{"formula": "ScSi2", "sg": "Cmcm", "xc": "GGA-PBEsol", "volume [Å³/atom]": 16.2, "observed": "ScSi2 (P6/mmm): volume 15.02 Å³/atom (diffraction)"}
{"formula": "tetragonal Y3Ru2In", "sg": "P4/mmm", "case": "-1% isotropic strain within the (110) plane", "xc": "BEEF-vdW", "volume [Å³/atom]": 22.1}
{"formula": "tetragonal TiPd2Cu", "sg": "I4/mmm", "xc": "r²SCAN", "volume [Å³/atom]": 14.1}
{"formula": "rhombohedral K3Na3SbAs2H3", "sg": "R3", "xc": "GGA-PBEsol", "volume [Å³/atom]": 25.3}
{"formula": "cubic ordered NbW0.5Mo0.5", "sg": "F-43m", "xc": "PET-OMAD-S (machine-learned potential)", "volume [Å³/atom]": 16.4}
{"formula": "cubic BaSi2 (barium disilicide)", "sg": "P4332", "xc": "PET-OMat-S (machine-learned potential)", "volume [Å³/atom]": 25.9, "observed": "BaSi2 (P-3m1): volume 25.20 Å³/atom (diffraction)"}
{"formula": "orthorhombic Ga2SeTe2", "sg": "Imm2", "case": "pressure: 4 GPa", "xc": "LDA", "volume [Å³/atom]": 25.7}
{"formula": "orthorhombic Cu2In", "sg": "Cmcm", "xc": "r²SCAN", "volume [Å³/atom]": 15.0}
{"formula": "cubic Ba2RuInO6", "sg": "Fm-3m", "case": "+1.5% isotropic strain within the (111) plane", "xc": "SevenNet-0 (machine-learned potential)", "remark": "not the ground state", "volume [Å³/atom]": 14.7, "observed": "unstrained Ba2RuInO6 (P-3m1): volume 14.34 Å³/atom (diffraction)"}
{"formula": "rutile tin dioxide", "xc": "r2SCAN+D3(BJ)", "volume [Å³/atom]": 12.0, "observed": "volume 11.91 Å³/atom (diffraction)"}
{"formula": "orthorhombic Nb4Ni", "sg": "Fmmm", "xc": "r²SCAN", "volume [Å³/atom]": 16.5}
{"formula": "Y4AgAl3", "sg": "Pmmm", "xc": "TPSS", "volume [Å³/atom]": 23.3}
{"formula": "trigonal Ge2Si", "sg": "P3m1", "case": "-2.25% isotropic strain within the (0001) plane", "xc": "GGA-PBEsol", "volume [Å³/atom]": 21.0}
{"formula": "monoclinic BiSbSTe2", "sg": "C2/m", "xc": "LDA", "volume [Å³/atom]": 29.7}
{"formula": "hexagonal MnAl5", "sg": "P-62m", "case": "+1% isotropic strain within the (0001) plane", "xc": "LDA", "volume [Å³/atom]": 13.9}
{"formula": "orthorhombic Ti2Ru5Ir", "sg": "Amm2", "xc": "BEEF-vdW", "volume [Å³/atom]": 14.4}
{"formula": "trigonal ordered Mg0.5Zn0.5S0.875Se0.125", "sg": "P3m1", "xc": "GGA-PBEsol", "volume [Å³/atom]": 21.2}
{"formula": "rhombohedral InBP2", "sg": "R3m", "case": "uniaxial [1-100] strain of +2.4%", "xc": "GGA-PBEsol", "volume [Å³/atom]": 18.1}
{"formula": "C2HgN2", "sg": "I-42d", "case": "at 2 GPa", "xc": "r2SCAN+D3(BJ)", "volume [Å³/atom]": 17.8, "observed": "C2HgN2 (I-42d) at ambient pressure: volume 20.90 Å³/atom (diffraction)"}
{"formula": "VNi6Bi", "sg": "P4/mmm", "case": "-1% biaxial strain in the (001) plane", "xc": "GGA-PBEsol", "volume [Å³/atom]": 12.0}
{"formula": "orthorhombic ZrPdAuAl", "sg": "Imm2", "xc": "HSE", "volume [Å³/atom]": 17.3}
{"formula": "TaV2Ru", "sg": "F-43m", "xc": "GGA-PBEsol", "volume [Å³/atom]": 14.1}
{"formula": "tetragonal ordered MnFe2Al1.5In1.5", "sg": "I4/mmm", "xc": "r2SCAN+rVV10", "volume [Å³/atom]": 15.0}
{"formula": "tetragonal Na2CdO2", "sg": "I4/mmm", "xc": "LDA", "volume [Å³/atom]": 14.3}
{"formula": "LaAl2Sb", "sg": "P4/mmm", "xc": "HSE12s", "volume [Å³/atom]": 24.0}
{"formula": "orthorhombic CaCdZn2S4", "sg": "Amm2", "case": "uniaxial [100] strain of -0.75%", "xc": "PET-MAD-S 1.6 (machine-learned potential)", "volume [Å³/atom]": 23.4}
{"formula": "tetragonal Rb2CdO2", "sg": "I4/mmm", "xc": "TM", "volume [Å³/atom]": 24.0}
{"formula": "CsCdAs", "sg": "C2/m", "xc": "GGA-PBEsol", "volume [Å³/atom]": 35.0}
{"formula": "Ti2Pd3", "sg": "C2/m", "xc": "LDA", "volume [Å³/atom]": 14.5, "observed": "Ti2Pd3 (Cmcm): volume 15.33 Å³/atom (diffraction)"}
{"formula": "TiNb2TaC4", "sg": "Pmm2", "xc": "GGA-PBEsol", "volume [Å³/atom]": 10.7}
{"formula": "tetragonal ordered AlP0.25As0.25Sb0.5", "sg": "I-4", "xc": "GGA-PBEsol", "volume [Å³/atom]": 25.1}
{"formula": "orthorhombic Sr2ZnCuO4", "sg": "Amm2", "xc": "BEEF-vdW", "volume [Å³/atom]": 14.4}